* In5PAs3Sb [Cm, #8]: GGA-PBEsol E_form -0.16 eV/atom
* CsLaSn2O6 [I-42m, #121]: GGA-PBE E_form -1.77 eV/atom
* W2MoReS8 [P-6m2]: r²SCAN (remark: doubtful: it includes the strain energy of another functional's geometry) E_form -0.76 eV/atom
* Al2B2N3As [P-6m2, #187]: rev-vdW-DF2 E_form 1.20 eV/atom
* Cd5HgSe5Te [P3m1, #156]: PET-OMat-S (machine-learned potential) E_form -0.52 eV/atom
* cubic copper(I) selenide: r²SCAN E_form -0.04 eV/atom [experiment: formation enthalpy = -55 kJ/mol (α cubic)]
* lithium tantalate [Cmcm, #63]: r²SCAN (remark: doubtful: it includes the strain energy of another functional's geometry) E_form -2.77 eV/atom [experiment: LiTaO3 (rhombohedral, R3c): formation enthalpy = -1416 kJ/mol (powder, 298 K, oxide melt solution calorimetry with thermochemical cycle)]
* ZnGa2PbO6 [P-6m2, #187]: GGA-PBE E_form -1.03 eV/atom